First-principles data

## WGaSi [Pbcm]
r2SCAN results
cell volume per atom: 15.8 Å^3/atom

## As4Mg3Sb2 [C2/m, no. 12]
r2SCAN+rVV10 results
cell volume per atom: 24.2 Å^3/atom

## InSiZn3 [I4mm, no. 107]
r2SCAN results
cell volume per atom: 17.6 Å^3/atom

## BeCsS3V [Cmcm, no. 63]
r2SCAN results
cell volume per atom: 22.1 Å^3/atom

## RbPO3 [R3m], no spin
r2SCAN results
cell volume per atom: 18.5 Å^3/atom
experimental value: RbPO3 (P21/c): volume 16.50 Å³/atom (diffraction)

## H7LiPt2 [I4/mmm, no. 139]
r2SCAN results
cell volume per atom: 9.1 Å^3/atom

## At4K3Tl [P63/mmc, no. 194]
r2SCAN+rVV10 results
cell volume per atom: 57.2 Å^3/atom

## Ti3PtP2 [P-4m2]
r2SCAN+rVV10 results
cell volume per atom: 14.7 Å^3/atom